At the derived from r2SCAN and from the RPA on formation and cohesion (on PBE's orbitals) level, Zr$_2$NH in P3m1, no. 156 shows a shift in formation energy E$_f$ due to the RPA correction of 0.08 eV atom⁻¹.

At the DFT (PBE) level, TiBeSi in P6$_3$/mmc, no. 194 shows a volume per atom of 13 Å³ per atom.

At the hybrid DFT (HSE06) level, SiF$_3$ in C2/m, no. 12 shows a computed E$_g$ (direct) of 8.17 eV.

According to r2SCAN+U+rVV10, MnPdCl$_6$ in P-31m, no. 162 has a formation enthalpy of -0.9 eV atom⁻¹.

At the DFT (r2SCAN) level, BaZnS$_2$ in P3$_1$21, no. 152 shows a computed E$_{gap}$ of 3.3 eV.

According to r2SCAN+U, MnSnO3 in R3c has a formation enthalpy of -2.0 eV atom⁻¹.

At the DFT (PBE) level, Co$_2$U$_5$Ge$_2$N$_8$ in I4/mmm, no. 139 shows a crystal density of 11.30 g/cm3, a cohesive energy (E$_{coh}$) of 6.45 eV atom⁻¹ and an electronic DOS g(E$_F$) of 0.91 per eV per atom.

According to r2SCAN+rVV10, NaPd$_4$P$_2$ in Cmmm, no. 65 has a magnetic moment of 0.0 μB/atom.

According to DFT (r2SCAN), Rh$_3$Si in Pnma, no. 62 has a volume per atom of 13 Å³ per atom.

According to DFT (r2SCAN), Na$_2$PdH$_4$ in I4/mmm, no. 139 has a volume per atom of 13 Å³ per atom.

At the DFT (r2SCAN) level, MnCoIrSi in P21/m shows a formation enthalpy of -0.5 eV atom⁻¹.

At the r2SCAN+U+rVV10 level, MnPO$_4$ in C2/c, no. 15 shows a volume per atom of 12 Å³ per atom.

According to DFT (r2SCAN), Na$_5$Co$_3$Mn$_2$O$_{10}$ in C2/m, no. 12 has a crystal density of 4.68 g/cm3 and a cohesive energy (E$_{coh}$) of 4.47 eV atom⁻¹.

At the DFT (r2SCAN) level, Gd$_2$Fe$_2$Ru$_3$Ga$_9$ in I4/mmm, no. 139 shows a crystal density of 8.98 g/cm3, a decomposition energy (negative if stable) of 82 meV/atom, a cohesive energy (E$_{coh}$) of 4.28 eV atom⁻¹ and an electronic DOS g(E$_F$) of 0.41 per eV per atom.

At the r2SCAN+rVV10 level, Tl$_2$Cu$_2$SnSe$_4$ in Fmm2, no. 42 shows a volume per atom of 24 Å³ per atom.

Experiment gives Pb(OH)I (Pnma) a volume of 21.56 Å³/atom (diffraction). At the r2SCAN+rVV10 level, laurionite-type Pb(OH)I shows a volume per atom of 21 Å³ per atom.